Calculated properties

Formula & Space group & Case & Functional & Remark & Result & measured \\
\hline
tetragonal AlPt$_5$Mg$_4$ & P4/mmm, #123 & neutral Mg-on-Al antisite, simulation box of 40 atoms & BEEF-vdW & - & electronic density of states near the Fermi level (within about 0.4 eV) 0.249 states/eV per atom & - \\
K2SrCr2O8 & R-3m & - & r2SCAN meta-GGA & - & length of lattice vector a 5.641 Å; unit cell dimension c 21.05 Å & a = 5.678, c = 21.027 Å (298 K, powder X-ray diffraction) \\
monoclinic Cd$_6$SSe$_4$Te & C2, #5 & - & DFT (PBEsol) & - & electron effective mass m* 0.05 mₑ & - \\
monoclinic HfLaBa$_2$O$_6$ & C2/m, #12 & neutral Hf-on-Ba antisite, simulation box of 30 atoms & AM05 & - & electronic density of states near the Fermi level (within about 0.4 eV) 0.634 states/eV per atom & - \\
monoclinic Ti$_5$NbC$_6$ & P2/m, #10 & - & r2SCAN meta-GGA & - & length of lattice vector a 5.331 Å; b lattice parameter 3.083 Å; unit cell dimension c 7.543 Å & - \\
orthorhombic Bi$_2$SiO$_5$ & Cmc2$_1$, #36 & Sb at the Si position, on 1 of 4 sublattice sites & r2SCAN meta-GGA & - & net magnetic moment of the simulation cell (spin only) 1 Bohr magnetons; largest single-site spin moment (m$_{max}$) 0.189 Bohr magnetons & - \\
Pd8Cu2In & C2/m & (100) surface, 19.8 Å film & DFT (PBEsol) & - & electronic density of states near the Fermi level (within about 0.2 eV) 0.941 states/eV per atom & - \\
(100)-oriented cubic HgMnRb$_2$Cl$_6$ surface & Fm$\bar{3}$m, #225 & 14.4 Å thick layer & DFT (PBEsol) & not the ground state & ionisation energy 5.24 eV & - \\
tetragonal In$_6$As$_5$Sb & P$\bar{4}$m2, #115 & - & DFT-LDA & - & arithmetic mean of the Voigt and Reuss shear moduli 26.41 GPa; Young's modulus (Voigt–Reuss–Hill average) 68.62 GPa; C11 97.25 GPa; C12 28.84 GPa; C13 45.25 GPa & - \\
orthorhombic SnCuAg$_2$ & Pmmn, #59 & In at the Sn position, 25% In substitution & DFT (PBEsol) & - & electronic density of states near the Fermi level (within about 0.4 eV) 0.281 states/eV per atom & - \\
Zr4RhGe & I422 & - & DFT (PBEsol) & - & E$_{form}$ -0.66 eV per atom & - \\
3R-InCuO$_2$ & - & W at the Cu position, on 1 of 7 sublattice sites & vdW-DF-cx+U & - & largest single-site spin moment (m$_{max}$) 0.568 Bohr magnetons & - \\
monoclinic In$_2$Cu$_9$Mg & C2/m, #12 & neutral Cu vacancy (site 1 of 3), 36 atoms per supercell, pure elements as reference & HSE06 hybrid DFT & doubtful: it includes the strain energy of another functional's geometry & energy of formation 0.38 eV & - \\
(100)-oriented orthorhombic RhNbAs$_2$ surface & Pnma, #62 & 8.5 Å thick layer & DFT (PBEsol) & - & electronic density of states near the Fermi level (within about 0.2 eV) 0.694 states/eV per atom & - \\
GaBP2 & Pmc21 & neutral Ga interstitial, 32-atom cell & DFT (PBEsol) & - & calculated HOMO-LUMO gap 0.000 eV & - \\
orthorhombic TiCl$_2$ & Fmm2, #42 & atomically thin sheet, 3L & r2SCAN+D3(BJ) & - & cleavage energy E$_{cl}$ 0.32 J/m² & - \\
tolovkite (IrSbS) & P2$_1$3, #198 & (001) face, 9.0 Å thick layer & HISS & doubtful: it includes the strain energy of another functional's geometry & surface formation energy 1.40 J/m² & - \\
trigonal ZnCd$_3$S$_3$Te & P3m1, #156 & neutral Te-on-S antisite (next to 4 Cd), 32 atoms per supercell, pure elements as reference & PET-OMAD-S (machine-learned potential) & - & energy of formation 0.84 eV & - \\
PtSnHfSe$_6$ & - & neutral Hf-on-Sn antisite in a sheet, 36 atoms per supercell, pure elements as reference & r2SCAN meta-GGA & - & energy of formation -3.35 eV & - \\
tetragonal HgPtCs$_2$Br$_6$ & I4/mmm, #139 & neutral Br vacancy (next to 1 Pt), simulation box of 30 atoms & HSE06 hybrid DFT & - & calculated widest gap in the density of states around E$_F$ 0.413 eV; calculated HOMO-LUMO gap 0.413 eV; net magnetic moment of the simulation cell (spin only) 1 Bohr magnetons; largest single-site spin moment (m$_{max}$) 0.364 Bohr magnetons & - \\
(100)-oriented orthorhombic Zr$_3$CP surface & Cmcm, #63 & 3.4 Å thick layer & vdW-DF3-opt2 & - & work function Φ 3.35 eV & - \\
tetragonal AlTa$_8$ & I4/mmm, #139 & neutral Ta vacancy (next to 1 Al and 13 Ta), supercell size: 27 atoms, chemical potential limit: Al-rich & r2SCAN+SOC & doubtful: it includes the strain energy of another functional's geometry & energy of formation 2.98 eV & - \\
beta-GaS & - & Sb at the S position, on 1 of 16 sublattice sites & r2SCAN+D3(BJ) & doubtful & net magnetic moment of the simulation cell (spin only) 0.435 Bohr magnetons; largest single-site spin moment (m$_{max}$) 0.120 Bohr magnetons & - \\
tetragonal InPd$_3$La$_2$Si$_4$ & P$\bar{4}$m2, #115 & - & MS-PBEl & - & electronic density of states near the Fermi level (within about 0.4 eV) 0.318 states/eV per atom & - \\
tetragonal Pt$_3$Co$_3$MoTi & P$\bar{4}$m2, #115 & - & DFT (PBEsol) & - & electronic density of states near the Fermi level (within about 0.4 eV) 1.014 states/eV per atom; spin polarization around the Fermi energy -36.47 %; largest single-site spin moment (m$_{max}$) 1.386 Bohr magnetons & - \\
Sc2Cu3Al & P63/mmc & neutral Al-on-Sc antisite, 36-atom cell, from the pure elements & DFT (PBEsol) & - & energy of formation 0.18 eV & - \\
hexagonal AuPd$_3$YB & P6/mmm, #191 & Lu at the Y position (18-fold site), on 1 of 6 sublattice sites & DFT (PBEsol) & - & electronic density of states near the Fermi level (within about 0.4 eV) 0.369 states/eV per atom & - \\
Te5S & P1 & - & HSE06+D3(BJ) & doubtful: the cell and its end members may not have kept one structure & mixing energy relative to S and Te in the P3221 structure 37.66 meV/atom & - \\
orthorhombic Sn$_2$AuLi$_2$ & Fddd, #70 & - & r2SCAN meta-GGA & - & electronic density of states near the Fermi level (within about 0.4 eV) 0.242 states/eV per atom & - \\
hexagonal MoW$_2$TaSe$_8$ & P$\bar{6}$m2, #187 & neutral Se vacancy (site 1 of 4), 36 atoms per supercell, pure elements as reference & rVV10 & - & energy of formation 2.91 eV & - \\
NbVGe₂Sb₂ & #99 & substitutional Ti on the Nb site, 1 in 4 & HSE06 hybrid DFT & - & electronic density of states near the Fermi level (within about 0.4 eV) 0.237 states/eV per atom & - \\
monoclinic Sn$_4$Pt$_3$ & C2/m, #12 & - & r2SCAN meta-GGA & - & electronic density of states near the Fermi level (within about 0.4 eV) 0.306 states/eV per atom & - \\